Simulation summary

WMoS4 (space group P-6m2) | SCAN | computed minimum vertical band gap 1.440 eV; vs experiment: WMoS4 (alloy, P63/mmc): smallest direct gap = 1.92 eV (80 K, reflectance)
ScAlIn2N4 (space group P2/m), ε_biax = +2% in the (001) plane | hybrid DFT (HSE06) | computed minimum vertical band gap 1.942 eV
anatase (titanium(IV) oxide), ε_biax = +3% in the (100) plane, all other strains zero | DFT (r2SCAN) | computed minimum vertical band gap 2.728 eV; vs experiment: unstrained TiO2 (anatase, I41/amd): smallest direct gap = 3.5 eV
Na3BN2 (space group P2_1/c), ε_biax = +0.8% in the (100) plane | HSE06@PBE | computed minimum vertical band gap 2.999 eV